{"compound": "Cs3 F1 O4 Se1", "space_group": "No. 215", "method": "PBEsol+D4", "calculated E_g [eV]": 4.1}
{"compound": "Au1 Pd1 Ti1", "space_group": "No. 107", "method": "vdW-DF-cx", "lowest optical phonon frequency at Γ (imaginary shown as negative) [cm^-1]": 136.0}
{"compound": "N1 Pt1 Ti2", "space_group": "No. 166", "system": "at the lattice parameters of Ti2RhN", "method": "r2SCAN meta-GGA", "mean nearest-neighbour distance [angstrom]": 2.221, "average distance from the Pt site to its 12 nearest neighbors [angstrom]": 2.833}
{"compound": "Cl6 Hg1 Na2 Pb1", "space_group": "No. 146", "method": "HSEsol+SOC", "calculated E_g [eV]": 3.2}
{"compound": "Sr2H4SeS3", "space_group": "Cm", "method": "r2SCAN+D3(BJ)", "mass density [g/cc]": 2.636, "mean nearest-neighbour distance [angstrom]": 1.696, "cell parameter a [angstrom]": 14.31, "unit cell dimension b [angstrom]": 4.671, "cell length c [angstrom]": 8.089, "angle β between the conventional lattice vectors a and c [degrees]": 124.4}
{"compound": "Mg2 O5 Zn3", "space_group": "No. 160", "method": "MACE-MPA-0 (machine-learned potential)", "formation enthalpy [eV atom⁻¹]": -2.0}
{"compound": "BeTe", "space_group": "F-43m", "method": "DSH", "calculated minimum direct energy gap [eV]": 4.744, "expt.": "smallest direct gap = 4.1 eV (298 K)"}
{"compound": "Pb1 Se4 Sr3", "space_group": "No. 123", "method": "r2SCAN meta-GGA", "calculated minimum direct energy gap [eV]": 1.625}
{"compound": "Ti3Mo4", "space_group": "R-3m", "method": "DFT (PBEsol)", "mean atomic volume [Å^3/atom]": 15}
{"compound": "Cd1 F6 Ga1 In1", "space_group": "No. 149", "system": "+3.6% (0001) biaxial strain, out-of-plane dimension fixed", "method": "DFT-LDA", "calculated E_g [eV]": 2.6}
{"compound": "Hg4 Mg1 Se1 Te4", "space_group": "No. 160", "method": "GAM", "formation enthalpy [eV atom⁻¹]": -0.1}
{"compound": "β-cristobalite SiO2", "space_group": "No. 122", "system": "+3% [100] uniaxial strain, lateral dimensions fixed", "method": "r2SCAN meta-GGA", "ΔE vs. the undeformed cell [meV/atom]": 3.309, "longitudinal stress in uniaxial tension (+) or compression (−) [GPa]": 2.808}
{"compound": "Al1 O4 V1", "space_group": "No. 227", "method": "GW (G₀W₀@r2SCAN)", "calculated minimum direct energy gap [eV]": 5.222}
{"compound": "Ca3 S1 Te2", "space_group": "No. 139", "method": "PET-OMat-S (machine-learned potential)", "polycrystalline shear modulus in the Voigt-Reuss-Hill approximation [GPa]": 26.34, "VRH-averaged elastic modulus E [GPa]": 64.82, "elastic constant C11 [GPa]": 74.00, "elastic constant C12 [GPa]": 29.36, "elastic constant C13 [GPa]": 16.58, "elastic constant C33 [GPa]": 87.85}
{"compound": "Al3 As3 Ga1 P1", "space_group": "No. 8", "system": "ε_biax = -0.5% in the (010) plane", "method": "PET-OMAD-S (machine-learned potential)", "mean atomic volume [Å^3/atom]": 22}
{"compound": "Cu1 Sb3 Zr2", "space_group": "No. 115", "method": "r2SCAN meta-GGA", "mean atomic volume [Å^3/atom]": 22, "expt.": "volume = 22.51 Å³/atom (diffraction)"}
{"compound": "Ba1 Cu2 Mg1", "space_group": "No. 166", "method": "DFT-LDA", "mean atomic volume [Å^3/atom]": 23}
{"compound": "Ag1 As1 Y1", "space_group": "No. 187", "method": "r2SCAN meta-GGA", "basal-plane ρλ [10⁻¹⁶ Ω m²]": 16.09, "ρλ along the c-axis [10⁻¹⁶ Ω m²]": 16.11}
{"compound": "Mg3 Mo1 P4", "space_group": "No. 31", "system": "+0.5% [100] uniaxial strain", "method": "HSE06 hybrid DFT", "mean atomic volume [Å^3/atom]": 24}
{"compound": "Ga1 La2 Se1", "space_group": "No. 166", "method": "MACE-MPA-0 (machine-learned potential)", "K_0 [GPa]": 55}
{"compound": "As2 Cd2 Cs1 Rb1", "space_group": "No. 164", "method": "DFT (PBEsol)", "formation enthalpy [eV atom⁻¹]": -0.4}
{"compound": "Br1 Na1 O6 Ra2", "space_group": "No. 225", "system": "ε_biax = -1.5% in the (001) plane", "method": "N12-SX", "mean atomic volume [Å^3/atom]": 14}
{"compound": "As3 In4 N1", "space_group": "No. 160", "method": "HSE06 hybrid DFT", "mean atomic volume [Å^3/atom]": 25}
{"compound": "Mn4 S1 Te3", "space_group": "No. 160", "system": "at the lattice parameters of Zn4STe3", "method": "DFT (PBEsol)", "D(E) averaged from about 0.2 eV below to about 0.2 eV above E_F [states/eV per atom]": 0.743, "spin polarisation in the vicinity of the Fermi level [%]": -31.38, "largest atomic spin magnetic moment [μ_B]": 4.166}
{"compound": "LiNbO3-type ZnTiO3", "space_group": "No. 161", "method": "PBEsol+DMFT", "maximum long-time d-shell magnetic moment in the paramagnetic phase [μ_B]": 0.034, "largest unscreened (instantaneous) d-shell local moment [μ_B]": 1.167}
{"compound": "Al1 As1 Ga1 N1", "space_group": "No. 160", "system": "[0001]–[11-20] shear strain: +3.6%", "method": "r2SCAN meta-GGA", "remark": "doubtful", "electrical resistivity at 300 K [uOhm cm]": 73}
{"compound": "Lu2 O2 Te1", "space_group": "No. 164", "method": "r2SCAN meta-GGA", "remark": "without LO-TO splitting", "highest optical phonon frequency at Γ [cm^-1]": 479}
{"compound": "zinc-blende InN", "system": "+2.4% [111] uniaxial strain, lateral dimensions fixed", "method": "r2SCAN+D4", "calculated E_g [eV]": 0.0, "expt.": "unstrained InN (zincblende, F-43m): band gap = 0.61 eV (direct)"}
{"compound": "Ni3 Ti1", "space_group": "No. 221", "system": "at the lattice parameters of TiRh3", "method": "r2SCAN+rVV10", "D(E) averaged from about 0.2 eV below to about 0.2 eV above E_F [states/eV per atom]": 0.713, "Fermi velocity averaged over the Fermi surface [10⁵ m/s]": 1.438, "largest atomic spin magnetic moment [μ_B]": 0.000}
{"compound": "In2 S1 Te2", "space_group": "No. 9", "method": "r2SCAN meta-GGA", "average high-frequency dielectric constant": 7.086, "n_∞ (orientational average)": 2.662}
{"compound": "Ba3 Lu4 O9", "space_group": "No. 146", "system": "ε_biax = +2.4% in the (10-10) plane", "method": "DFT (PBEsol)", "average in-plane normal stress (+ tensile, − compressive) [GPa]": 4.984}
{"compound": "Cd2 Hg1 Se3", "space_group": "No. 8", "method": "r2SCAN meta-GGA", "cell parameter a [angstrom]": 7.534, "unit cell dimension b [angstrom]": 4.354, "cell length c [angstrom]": 10.64, "mass density [g/cc]": 6.304, "mean nearest-neighbour distance [angstrom]": 2.660, "average distance from Hg to its 4 nearest neighbors [angstrom]": 2.673}